First-principles data

Calculations on ScInGeSiO₇ (space group P1) with revPBE (remark: doubtful: it includes the strain energy of another functional's geometry) yield an energy relative to the composition-weighted average of Sc₂GeSiO₇ and In₂GeSiO₇ in their Cm forms of 0.080 meV/atom.
Calculations on Ti substituting for Al (Ti_{Al}) in Sc₂AlInN₄ (space group P2/m) (1 in 4) with optB88-vdW (remark: doubtful: it includes the strain energy of another functional's geometry) yield a substitutional energy of -0.92 eV.
With LDA, we obtain for TiSnS₂Te₂ (space group P3m1) an electronic density of states near the Fermi level (within about 0.4 eV) of 0.456 states/eV per atom.
Calculations on N substituting for O (N_{O}) in stishovite (SiO₂) (25% N) with PBE (remark: doubtful) yield a maximum atom-resolved spin moment of 0.299 μB.
With PBEsol, we obtain for the (112̄0) surface of InGaAl₂P₄ (space group R3m) (3.9 Å film) a VBM depth below vacuum of 5.79 eV.
Calculations on neutral Li at an interstitial site (Liᵢ) in LaYH₆O₆ (space group P6̄) (28-atom cell) with r2SCAN yield a maximum host-atom displacement of 1.238 angstrom.
Calculations on the (112̄0) surface of 15R-ZnS (3.8 Å film) with r2SCAN yield a CBM depth below vacuum of 2.90 eV. Measurements on ZnS (zincblende, F-43m) find an electron affinity of 3.9 eV.
With r2SCAN, we obtain for MoAl₅ (space group P6₃22) a volume per atom of 15.1 A^3/atom. Experimentally, MoAl5 (P6322) has a volume of 15.43 Å³/atom (diffraction).
With MS2, we obtain for neutral interstitial S (Sᵢ) in rock-salt PbS (32-atom cell, Pb-rich) (remark: doubtful: it includes the strain energy of another functional's geometry) a defect formation enthalpy ΔHf of 3.27 eV.
With PET-OMAD-S (machine-learned potential), we obtain for ordered In₀.₅Ga₀.₅Sb (space group P3m1) a volume per atom of 31.5 A^3/atom.
Calculations on Sb substituting for Te in CdHgSTe (space group R3m) (1 in 7) with PBE (remark: doubtful: it includes the strain energy of another functional's geometry) yield a substitutional energy of 1.33 eV.
With PET-OMat-S (machine-learned potential), we obtain for Zr on a lattice site (Zr_{Y}) in hcp Y (1 in 36) a substitutional energy of 0.39 eV.
With r2SCAN+rVV10, we obtain for Tl substituting for Sn (Tl_{Sn}) in SnPS₃ (space group R3̄) (1 in 6) an a of 6.561 angstrom, a cell length c of 19.25 angstrom, an average distance from the dopant site to its 6 nearest neighbors of 3.294 angstrom and a ΔV/V (per-atom volumes) of -0.146 %.
Calculations on a neutral N interstitial in zinc-blende GaN (space group F-43m) (32-atom cell, Ga-rich) with AM05 (remark: doubtful: it includes the strain energy of another functional's geometry) yield a defect formation enthalpy ΔHf of 6.06 eV.
Calculations on Ge3Sn3N8 (space group P-6) with r2SCAN yield a volume per atom of 14.3 A^3/atom.
With MACE-MPA-0 (machine-learned potential), we obtain for CsBiO₃ (space group Pm3̄m) a polycrystalline longitudinal sound velocity of 4.005 km/s, a polycrystalline transverse sound velocity of 2.358 km/s and a Debye temperature ΘD from the average sound velocity of 298.4 K.
With PBEsol, we obtain for ordered W₀.₆Mo₀.₄ (space group Fmmm) an electronic density of states near the Fermi level (within about 0.4 eV) of 0.568 states/eV per atom.
Calculations on AuCu₃Sn₄ (space group C2/m) with PBE yield an a of 12.74 angstrom, a b-axis length of 4.271 angstrom and a cell length c of 7.358 angstrom.
With PBEsol, we obtain for Ru₂CoCu (space group Pmmm) (remark: doubtful) an E_f of 0.30 eV per atom.
Calculations on TlBiSeTe (space group R3m) with PET-MAD-S 1.6 (machine-learned potential) yield a modulus of rigidity (Hill average) of 15.83 GPa, a polycrystalline Young's modulus (Hill) of 40.34 GPa, an elastic tensor component C11 of 57.34 GPa, an elastic tensor component C12 of 17.06 GPa, an elastic tensor component C13 of 22.20 GPa and an elastic tensor component C33 of 35.36 GPa.
With PBE, we obtain for N substituting for O (N_{O}) (site 4 of 6) in CdZn₅O₆ (space group P3m1) (1 in 18) (remark: doubtful) a net spin magnetic moment per cell of 0.169 μB and a maximum atom-resolved spin moment of 0.051 μB.
Calculations on Mo₃CrN₄ (space group P6̄m2) with PBE (remark: doubtful) yield an electronic density of states near the Fermi level (within about 0.2 eV) of 0.543 states/eV per atom, a modulus of rigidity (Hill average) of 209.3 GPa, a polycrystalline Young's modulus (Hill) of 522.4 GPa, an elastic tensor component C11 of 593.4 GPa, an elastic tensor component C12 of 194.4 GPa and an elastic tensor component C13 of 197.2 GPa.
Calculations on MgCdGa₄O₈ (space group R3m) with GFN1-xTB (tight binding) yield an elastic tensor component C44 of 26.76 GPa, a maximum zone-centre phonon frequency ω_max of the modelled cell of 560.1 cm⁻¹, a Poisson's ratio (Voigt–Reuss–Hill average) of 0.349, a polycrystalline longitudinal sound velocity of 5.011 km/s, a polycrystalline transverse sound velocity of 2.413 km/s and a Debye temperature ΘD from the average sound velocity of 359.3 K.
With PBE, we obtain for GaH₃ (space group Fd3̄m) a bulk modulus K of 32 GPa.